formula	symmetry	case	observed	method	remark	result
InAlPSb	P3m1	-	-	SevenNet-l3i5 (machine-learned potential)	-	E_form -0.24 eV/atom
YbBO3	R-3c	-	YbBO3 (P63/mcm): volume = 10.53 Å³/atom (diffraction)	r2SCAN	-	cell volume per atom 11.2 Å^3/atom
tetragonal plumbous oxide	-	[100], [001] shear strain component = +6.75%	-	TASK	doubtful	direction-averaged hole mass mh (harmonic mean) 2.529 mₑ
MnMoSe3Te	Pm	-	-	rev-vdW-DF2	-	calculated energy band gap 0.00 eV
Ge11Si2Sn	R3m	P = 6 GPa	-	r²SCAN+rVV10	doubtful: the gap is so narrow that the bands may be crossed or inverted	calculated lowest direct bandgap 0.157 eV
AgAl4CoPt2	Pmmm	-	-	MACE-MPA-0 (machine-learned potential)	-	arithmetic mean of the Voigt and Reuss shear moduli 48.55 GPa; polycrystalline Young's modulus (Hill) 132.8 GPa; Poisson's ratio (Hill) 0.368; longitudinal acoustic velocity (polycrystalline average) 4.892 km/s; aggregate shear-wave velocity VS 2.236 km/s; Debye temperature (elastic) 309.8 K
La2Mn3Si4Zn	P-4m2	ferromagnetic order	-	GAM	doubtful: it includes the strain energy of another functional's geometry	E_form -0.39 eV/atom
Ba2CuO3	Immm	(001) in-plane biaxial strain of +3.6%	-	PBEsol	-	reflectivity at 589 nm 15.02 %; refractive index at a wavelength of 589 nm 2.168; 589 nm extinction coefficient 0.411; refractive index at a wavelength of 193 nm 2.186; 193 nm extinction coefficient 0.817